Computed values

According to r2SCAN meta-GGA, Ca2YFe6As6 in I4/mmm has a net moment of 0.00 μB per atom.
According to r2SCAN meta-GGA, Sn3Ge2 in I-4 has a net moment of 0.00 μB per atom.
According to r2SCAN+rVV10, BiVSiO6 in Pc has a net moment of 0.00 μB per atom.
According to r2SCAN meta-GGA, BaLa3O3 in R3m has a net moment of 0.18 μB per atom.
At the r2SCAN+rVV10 level, Y2MnBBi in C2 (remark: the magnetic order is undecided) shows a net moment of 0.22 μB per atom.
At the r2SCAN+rVV10 level, Hg3ZnTe4 in I-42m shows a net moment of 0.00 μB per atom.
According to r2SCAN+rVV10, 2H-tungsten sulfide selenide has a net moment of 0.00 μB per atom.
At the r2SCAN meta-GGA level, MgMo2N4 in P63/mmc shows a net moment of 0.00 μB per atom.
According to r2SCAN+U, Co3Ir2O7 in Pmn21 has a net moment of 0.00 μB per atom.
According to r2SCAN+rVV10, nickel monocarbide in P-3m1 (remark: the magnetic order is undecided) has a net moment of 0.36 μB per atom.
According to r2SCAN meta-GGA, MgAl3GeN5 in P21 has a net moment of 0.00 μB per atom.
At the r2SCAN+rVV10 level, Sc2Pd5Bi3 in R-3m shows a net moment of 0.00 μB per atom.
According to r2SCAN+U+rVV10, Cr3Si4O12 in P1 (remark: the magnetic order is undecided) has a net moment of 0.11 μB per atom.
According to r2SCAN meta-GGA, LiMgSc5V2N8 in P3m1 has a net moment of 0.00 μB per atom.
According to r2SCAN+rVV10, CuMoTe2S6 in P2 has a net moment of 0.00 μB per atom.
At the r2SCAN meta-GGA level, MgSc2ZrO6 in Ibca shows a net moment of 0.00 μB per atom.
According to r2SCAN meta-GGA, Mn2MoGe in I4/mmm has a net moment of 0.00 μB per atom.
According to GGA-PBEsol, TiVAl4 in I41md has a net moment of 0.00 μB per atom.
At the r2SCAN meta-GGA level, K2Cd4MnO4(ClO4)(OH)8 in P-1 shows a net moment of 0.00 μB per atom.
According to r2SCAN+rVV10, ZrMoO5 in P21/c has a net moment of 0.00 μB per atom.
At the r2SCAN+rVV10 level, AlO(NO3) in Pcca shows a net moment of 0.00 μB per atom.
According to r2SCAN+U, MgMnScO4 in R-3m (remark: the magnetic order is undecided) has a net moment of 0.00 μB per atom.
According to r2SCAN meta-GGA, Co2FeGe in Cmcm has a net moment of 1.49 μB per atom. Experiment gives Co2FeGe (Fm-3m) a saturation moment per atom of 1.42 μB (polycrystal, saturation magnetisation at 5 K).
According to r2SCAN meta-GGA, Ca3RhBi3 in Cmcm has a net moment of 0.00 μB per atom.